crystal  space group  theory  bulk modulus B_0 [GPa]  observed
ordered Hg₀.₅Cd₀.₅Te  R3m, No. 160  r2SCAN+rVV10  43  -
CuSrN  Pnma, No. 62  r2SCAN  74  -
AgPdLa₃  P-1, No. 2  r2SCAN  42  -
antimonselite (antimony selenide)  -  r2SCAN+rVV10  19  bulk modulus = 30 GPa (powder, pressure-volume equation of state)